First-principles data

When Li<sub>7</sub>SbO<sub>6</sub> (#146) is calculated with PET-OMat-S (machine-learned potential), the volume is 9.5 Å³ per atom. Experimentally, it has a volume of 9.05 Å³/atom (diffraction).
We ran PBE on PbMg3S4 (R3m) (at 4 GPa) and found that its volume is 24.0 Å³ per atom.
We ran PET-OMAD-S+D3(BJ) (machine-learned potential) on Cd₂SbVAs₄ (Pmm2, #25) and found that its volume is 25.2 Å³ per atom.
We ran MACE-MPA-0 (machine-learned potential) on hexagonal GdCu<sub>5</sub> (+1% biaxial strain in the (0001) plane) and found that its volume is 15.6 Å³ per atom. In the lab, unstrained GdCu5 (P6/mmm) shows a volume of 14.96 Å³/atom (diffraction).
We ran PBEsol on In3GaPSb3 (Pmm2) and found that its volume is 30.6 Å³ per atom.
We ran PBEsol on InGa<sub>2</sub>AlO<sub>6</sub> (#146) and found that its volume is 10.2 Å³ per atom.
We ran r2SCAN on Ni<sub>8</sub>Ge<sub>3</sub>Si (#25) and found that its volume is 11.3 Å³ per atom.
When Ti<sub>4</sub>CN (#119) (-0.5% biaxial strain in the (001) plane) is calculated with GFN1-xTB (tight binding), the volume is 12.4 Å³ per atom.
We ran PET-OMat-S (machine-learned potential) on H-phase Ti<sub>2</sub>AlC and found that its volume is 14.0 Å³ per atom.
When GeSc<sub>4</sub>Te<sub>7</sub> (#164) is calculated with rVV10, the volume is 30.3 Å³ per atom.
When W<sub>2</sub>Mo<sub>2</sub>Se<sub>3</sub>Te<sub>5</sub> (#156) is calculated with rev-vdW-DF2, the volume is 23.4 Å³ per atom.
We ran PBEsol on LiNb2AgO6 (R32) (+1% uniaxial strain along [0001]) and found that its volume is 11.4 Å³ per atom.
When KAg<sub>2</sub>AsO<sub>4</sub> (#121) is calculated with PBE, the volume is 16.2 Å³ per atom. As measured, KAg2AsO4 (I-42m) has a volume of 15.42 Å³/atom (293 K, diffraction).
When Ta2SiGe (Pmmm) is calculated with MACE-MPA-0 (machine-learned potential), the volume is 16.3 Å³ per atom.
We ran SevenNet-0 (machine-learned potential) on CoAgCu6 (P4/mmm) and found that its volume is 12.6 Å³ per atom.
We ran PBE on Zr<sub>3</sub>V<sub>2</sub>GaSn<sub>3</sub> (#193) and found that its volume is 19.5 Å³ per atom.